[DFT-HSE06] monoclinic nickel platinum telluride (NiPtTe10) (space group C2/m, No. 12): density of states N(E) averaged over approximately EF ± 0.4 eV = 0.297 states/eV per atom
[DFT-r2SCAN] monoclinic Mn2Au5 intermetallic (space group C2/m, No. 12), treated as non-magnetic: density of states N(E) averaged over approximately EF ± 0.4 eV = 0.983 states/eV per atom, energy referenced to the solution from a ferromagnetic initial guess = 2591 meV per Mn atom
[r²SCAN+rVV10] monoclinic manganese iron iridium silicide (Mn3Fe2IrSi6) (space group C2/m, No. 12): density of states N(E) averaged over approximately EF ± 0.4 eV = 0.576 states/eV per atom
[vdW-DF-cx] monoclinic ordered Al3Te3.5Se0.5 (space group Pm, No. 6), under an applied pressure of 1.5 GPa (remark: doubtful: the average over energy may be far from the value at the Fermi level itself, and can even change the other way): density of states N(E) averaged over approximately EF ± 0.4 eV = 0.195 states/eV per atom
[r²SCAN+rVV10] trigonal ordered ZrSe1.2Te0.8 (space group P-3m1, No. 164), (0001) biaxial strain, ε = +0.5%: density of states N(E) averaged over approximately EF ± 0.4 eV = 0.234 states/eV per atom, energy relative to the unstrained structure = 0.371 meV/atom, mean biaxial stress (tension positive) = 0.487 GPa
[DFT-r2SCAN] orthorhombic La4Ni4Ge2AsP (space group Imm2, No. 44), +0.8% axial strain in the [010] direction: density of states N(E) averaged over approximately EF ± 0.4 eV = 0.643 states/eV per atom, energy relative to the unstrained structure = 0.368 meV/atom, uniaxial stress (+ tensile, − compressive) = 0.862 GPa
[mBEEF] PtZn (space group Pmmn): density of states N(E) averaged over approximately EF ± 0.4 eV = 0.342 states/eV per atom
[DFT-r2SCAN] monoclinic magnesium vanadium tantalum nitride (Mg2VTaN4) (space group P2/m, No. 10): density of states N(E) averaged over approximately EF ± 0.4 eV = 0.279 states/eV per atom, maximum local spin moment = 1.394 μ_B
[optB88-vdW] tetragonal manganese rhodium germanide (MnRh2Ge4) (space group P4/mmm, No. 123): density of states N(E) averaged over approximately EF ± 0.4 eV = 0.603 states/eV per atom
[DFT-PBEsol] B6NAs5 (space group Pmm2), on the lattice of B6NP5: density of states N(E) averaged over approximately EF ± 0.4 eV = 0.018 states/eV per atom
[DFT-PBEsol] monoclinic TaNb2Ni2Al7 intermetallic (space group Cm, No. 8), -1.5% axial strain in the [010] direction: density of states N(E) averaged over approximately EF ± 0.4 eV = 0.604 states/eV per atom, energy relative to the unstrained structure = 2.878 meV/atom, uniaxial stress (+ tensile, − compressive) = -4.157 GPa
[r²SCAN+rVV10] orthorhombic CrSb2 (chromium diantimonide) (space group Pnn2, No. 34): density of states N(E) averaged over approximately EF ± 0.4 eV = 0.300 states/eV per atom, maximum local spin moment = 3.160 μ_B; vs experiment: CrSb2 (marcasite, Pnnm): ordered moment = 1.94 μB (for Cr, neutron diffraction)
[vdW-DF2] monoclinic Ag3Rh3Ni6Al4 intermetallic (space group Cm, No. 8): density of states N(E) averaged over approximately EF ± 0.4 eV = 0.844 states/eV per atom
[HSEsol] tetragonal BaSr2CaMg4Co4Cd8 (space group I4/mmm, No. 139): density of states N(E) averaged over approximately EF ± 0.4 eV = 0.373 states/eV per atom
[HSEsol] orthorhombic RuCo2PtRh2Al6 (space group Pmm2, No. 25): density of states N(E) averaged over approximately EF ± 0.4 eV = 0.231 states/eV per atom
[DFT-PBEsol] tetragonal lutetium scandium niobium silicide (LuScNb2Si2) (space group P4mm, No. 99): density of states N(E) averaged over approximately EF ± 0.4 eV = 0.783 states/eV per atom
[DFT-HSE06] InNi8CuSn2 (space group P3m1), on the lattice of PdNi8CuSn2: density of states N(E) averaged over approximately EF ± 0.4 eV = 0.431 states/eV per atom
[DFT-HSE06] tetragonal YFeCd5 intermetallic (space group P4/mmm, No. 123), (110) biaxial strain, ε = +1.6% (remark: not the ground state): density of states N(E) averaged over approximately EF ± 0.4 eV = 0.471 states/eV per atom, maximum local spin moment = 3.123 μ_B
[rMS-RPBEl] monoclinic lead mercury telluride (PbHg3Te4) (space group Pm, No. 6) (remark: doubtful: a label or description may not fit the structure that was computed): density of states N(E) averaged over approximately EF ± 0.4 eV = 0.228 states/eV per atom
[N12] cubic molybdenum gold selenide (Mo2AuSe4) (space group Fd-3m, No. 227), lattice fixed to that of Cr2AuSe4: density of states N(E) averaged over approximately EF ± 0.4 eV = 0.979 states/eV per atom, spin polarization around the Fermi energy = 21.85 %, maximum local spin moment = 0.664 μ_B
[rev-vdW-DF2] trigonal HfZr3STe7 (space group P3m1, No. 156), (0001) biaxial strain, ε = -0.8%: density of states N(E) averaged over approximately EF ± 0.4 eV = 0.347 states/eV per atom, energy relative to the unstrained structure = 0.932 meV/atom, mean biaxial stress (tension positive) = -0.624 GPa
[optB88-vdW] tetragonal hafnium cobalt phosphide (Hf4CoP) (space group P4/mcc, No. 124), lattice fixed to that of Nb4CoP: density of states N(E) averaged over approximately EF ± 0.4 eV = 0.849 states/eV per atom
[DFT-PBEsol] trigonal barium platinum bismuth oxide (BaPtBiO6) (space group P-31c, No. 163) (remark: doubtful: the average over energy may be far from the value at the Fermi level itself, and can even change the other way): density of states N(E) averaged over approximately EF ± 0.4 eV = 0.622 states/eV per atom
[WC] tetragonal Zr2Ni2GeSb (space group I-42d, No. 122): density of states N(E) averaged over approximately EF ± 0.4 eV = 0.405 states/eV per atom
[DFT-r2SCAN] orthorhombic nickel vanadium germanide (Ni4V2Ge5) (space group Ibam, No. 72), [100] axis strained by +2%, remaining dimensions unchanged: density of states N(E) averaged over approximately EF ± 0.4 eV = 0.648 states/eV per atom, energy relative to the unstrained structure = 4.223 meV/atom, uniaxial stress (+ tensile, − compressive) = 4.829 GPa
[DFT-PBEsol] trigonal In4NP2Sb (space group P3m1, No. 156), ordering with P3m1 symmetry, 20% of pairs unlike: density of states N(E) averaged over approximately EF ± 0.4 eV = 0.149 states/eV per atom, energy relative to the P3m1 ordering with 40% unlike pairs = -0.656 meV/atom
[r²SCAN+D3(BJ)] trigonal Hf3ZrS5Te3 (space group P3m1, No. 156): density of states N(E) averaged over approximately EF ± 0.4 eV = 0.222 states/eV per atom
[OFR2] monoclinic Pu (plutonium) (space group P21/m, No. 11) (remark: doubtful): density of states N(E) averaged over approximately EF ± 0.4 eV = 2.313 states/eV per atom, spin polarization around the Fermi energy = 2.41 %, maximum local spin moment = 2.983 μ_B
[DFT-r2SCAN] trigonal NbCrMo2C2N2 (space group P-3m1, No. 164), +1.5% axial strain in the [11-20] direction: density of states N(E) averaged over approximately EF ± 0.4 eV = 0.396 states/eV per atom, energy relative to the unstrained structure = 3.256 meV/atom, uniaxial stress (+ tensile, − compressive) = 7.005 GPa
[optB88-vdW] trigonal TiMo3S4Se4 (space group P3m1, No. 156): density of states N(E) averaged over approximately EF ± 0.4 eV = 0.152 states/eV per atom
[DFT-PBEsol] monoclinic CoRu5Sn6 intermetallic (space group C2/m, No. 12): density of states N(E) averaged over approximately EF ± 0.4 eV = 1.085 states/eV per atom, spin polarization around the Fermi energy = -23.79 %, maximum local spin moment = 1.142 μ_B
[DFT-PBEsol] Ir6CoNi (space group C2/m), spins 120° spiral: density of states N(E) averaged over approximately EF ± 0.4 eV = 1.222 states/eV per atom